(NH4)2S2O5 (Pnma): calculated and measured properties

Volume
- calculated, r²SCAN+rVV10: 9.11 Å³/atom
- experiment: 9.61 Å³/atom (diffraction)